Simulation summary

InBPSb (#156) by SevenNet-0 (machine-learned potential) => shear modulus (Hill average) 20.40 GPa, Young's modulus (Hill average) 55.02 GPa, elastic constant C11 94.05 GPa, elastic constant C12 49.30 GPa, elastic constant C13 32.86 GPa, elastic constant C33 127.8 GPa
TiBi2AlO6 (#146) by MACE-MPA-0 (machine-learned potential) => shear modulus (Hill average) 42.60 GPa, Young's modulus (Hill average) 113.6 GPa, elastic constant C11 210.2 GPa, elastic constant C12 121.4 GPa, elastic constant C13 63.19 GPa, elastic constant C33 148.1 GPa
PtPd2Cu6 (#12) by MACE-MPA-0 (machine-learned potential) => shear modulus (Hill average) 50.42 GPa, Young's modulus (Hill average) 136.0 GPa, Poisson's ratio (Hill average) 0.349, longitudinal speed of sound in a polycrystal 4.447 km/s, transverse speed of sound in a polycrystal 2.142 km/s, elastic Debye temperature 302.9 K
MgSn4Te5 (#87) by MACE-MPA-0 (machine-learned potential) => shear modulus (Hill average) 19.85 GPa, Young's modulus (Hill average) 50.15 GPa, elastic constant C11 77.96 GPa, elastic constant C12 17.76 GPa, elastic constant C13 9.92 GPa, elastic constant C33 86.50 GPa
rock-salt InP by PET-OMAD-S (machine-learned potential) => shear modulus (Hill average) 37.85 GPa, Young's modulus (Hill average) 98.11 GPa, elastic constant C11 171.4 GPa, elastic constant C12 34.64 GPa, elastic constant C44 24.91 GPa, Poisson's ratio (Hill average) 0.296 [measured: InP (F-43m): shear modulus = 34.3 GPa (isotropic average of measured elastic constants), Young's modulus = 86 GPa; InP (zincblende, F-43m): Poisson's ratio = 0.369 (300 K, stress and strain within {111} plane; derived from measured elastic constants, ultrasonic wave velocity)]
Zn2STe (I-42d) by MACE-MPA-0 (machine-learned potential) => shear modulus (Hill average) 25.68 GPa, Young's modulus (Hill average) 66.34 GPa, elastic constant C11 78.71 GPa, elastic constant C12 43.38 GPa, elastic constant C13 42.63 GPa, elastic constant C33 65.05 GPa
LiTaO2 (#194) by LDA => shear modulus (Hill average) 122.0 GPa, Young's modulus (Hill average) 299.6 GPa, elastic constant C11 503.6 GPa, elastic constant C12 127.0 GPa, elastic constant C13 54.51 GPa
Fe2Pd3Ni3 (#6) by EAM (force field) => shear modulus (Hill average) 41.85 GPa, Young's modulus (Hill average) 114.9 GPa, Poisson's ratio (Hill average) 0.373, longitudinal speed of sound in a polycrystal 4.572 km/s, transverse speed of sound in a polycrystal 2.057 km/s, elastic Debye temperature 295.8 K